formula, space group, theory, remark, highest Γ-point phonon frequency [cm^-1], experiment
tetragonal spinel copper chromite, -, r²SCAN+U, without LO-TO splitting, 646, -
bismuth telluride (Bi2Te3), "C2/m, no. 12", r²SCAN+rVV10, without LO-TO splitting, 145, "Bi2Te3 (rhombohedral, R-3m): highest zone-centre phonon 133 cm⁻¹ (300 K, Raman)"
BaHf(PO4)2, "C2/m, no. 12", HSE06, without LO-TO splitting, 1216, -
Tb2SnSe4, "P2/m, no. 10", HSE06, without LO-TO splitting, 175, -
cadmium silicon phosphide (CdSiP2), "I-42d, no. 122", HSE06, without LO-TO splitting, 490, -
Li2Ba6Ti16O39, "C2/m, no. 12", r²SCANh, without LO-TO splitting, 917, -
AgCu2PS4, "Pmn21, no. 31", r2SCAN, without LO-TO splitting, 504, -
phenakite-type lithium molybdate, -, r2SCAN, without LO-TO splitting, 928, -